DFT results

r²SCAN+rVV10 predicts that B6 Np1 O12 in P1 has a density of 3.87 g/cm³, an energy above competing phases of 37 meV/atom and a cohesive energy of 6.68 eV/atom.
r²SCAN+rVV10 predicts that the (110) surface of In2(CN2)3 in C2/m has an ionization energy of 6.74 eV.
DFT-r2SCAN predicts that Hf1 Ni4 Si2(110) in P42/mnm (no spin) has a surface energy of 2.36 J/m2.
DFT-r2SCAN predicts that C7 Ir2 Pt1 W8(0001) in P-6m2 has a surface energy of 1.87 J/m2.
r²SCAN+rVV10 gives Hg1 Te4 Y2 in Fd-3m a density of 5.98 g/cm³, an energy above competing phases of 30 meV/atom, a cohesive energy of 3.98 eV/atom and a states at Fermi level of 0.03 per eV per atom.
r²SCAN+rVV10 predicts that Sn3 Te1(100) in P4/mmm has a surface energy of 0.55 J/m2.
DFT-HSE06 predicts that Na3 O24 Re2 Sr2 W4 Y1 in I-4 has a calculated band gap of 4.47 eV.
DFT-r2SCAN gives Hf2Hg2N in P-3m1 a calculated band gap of 0.00 eV.
r²SCAN+rVV10 gives Al3 Te6 Y1(21-30) in P-31c a surface energy of 0.43 J/m2.
DFT-r2SCAN predicts that NiCuGa3 in P3m1 has a formation energy of -0.26 eV/atom.
r²SCAN+rVV10 predicts that Cu1 Gd1 Hg7 S8 Se8 Zn7 in Cm (remark: the magnetic order is undecided) has a net magnetic moment of 0.22 μB/atom.
r²SCAN+U+rVV10 predicts that Ni1 O7 Se2 in C2/c has a volume of 13.9 Å³/atom.
r²SCAN+rVV10 gives Ag1 B1 Hg2 S4 in Pmn21 a net magnetic moment of 0.00 μB/atom.
DFT-r2SCAN gives Mo1 N32 P1 Si14 in P1 a bulk modulus of 339 GPa.
DFT-PBEsol gives cubic CsNO3 a formation energy of -1.10 eV/atom. Experiment gives CsNO3 (P31) a formation enthalpy of -506.1 kJ/mol (298.15 K, National Bureau of Standards evaluation of thermochemical measurements).
DFT-r2SCAN gives ScNiRh2B in P4/mmm a density of 8.21 g/cm³, an energy above competing phases of -13 meV/atom, a cohesive energy of 5.90 eV/atom and a states at Fermi level of 0.04 per eV per atom.
DFT-r2SCAN gives Ir1 Mn1 Te1 in F-43m a bulk modulus of 129 GPa.
DFT-r2SCAN gives ZrTi2Co3 in P4/mmm an energy of the cheapest swap of two unlike atoms of 0.21 eV.
r²SCAN+rVV10 gives C4 Cl7 Nb8 in P3m1 a net magnetic moment of 0.00 μB/atom.
DFT-r2SCAN gives NaMgZnBeScSe5 in Pm a formation energy of -1.33 eV/atom.
r²SCAN+rVV10 predicts that ZnSeO3 in Pnma has a net magnetic moment of 0.00 μB/atom.
DFT-r2SCAN predicts that Sb1 Ta7 in Im-3m has a formation energy of -0.04 eV/atom.
DFT-r2SCAN predicts that Ta8SeS in C2/m has a density of 14.16 g/cm³, an energy above competing phases of 78 meV/atom, a cohesive energy of 7.22 eV/atom and a states at Fermi level of 0.72 per eV per atom.
DFT-r2SCAN predicts that Ga1 Na10 P6 Ta1 in P21/c has an energy of the cheapest swap of two unlike atoms of 0.04 eV.
DFT-r2SCAN predicts that H3 Li1 N1 O3 P1(3-1-21) in R3 has a surface energy of 0.49 J/m2.
DFT-r2SCAN predicts that the (211) surface of Hf2ReCo in Fm-3m has a surface energy of 2.83 J/m2.
a fit to the RPA's screening (on r²SCAN's bands) predicts that Al4 In1 N5 in Cmc21 has an inverse range of the screening of 1.37 Å⁻¹.
r²SCAN+rVV10 gives In4AsP3 in Amm2 a shear modulus of 32 GPa and a Young's modulus of 84 GPa.
DFT-r2SCAN predicts that Mg1 Mo2 O7 in Pa-3 has a bulk modulus of 31 GPa.
DFT-r2SCAN gives Hf1 Lu2 Mg1 O6 in P21/c a density of 9.15 g/cm³, an energy above competing phases of 56 meV/atom and a cohesive energy of 7.00 eV/atom.
DFT-r2SCAN gives Zr5ZnPb3 in P63/mcm a formation energy of -0.44 eV/atom.
DFT-r2SCAN gives Mg2 Ni3 Pt1(011) in Cmcm a surface energy of 1.62 J/m2.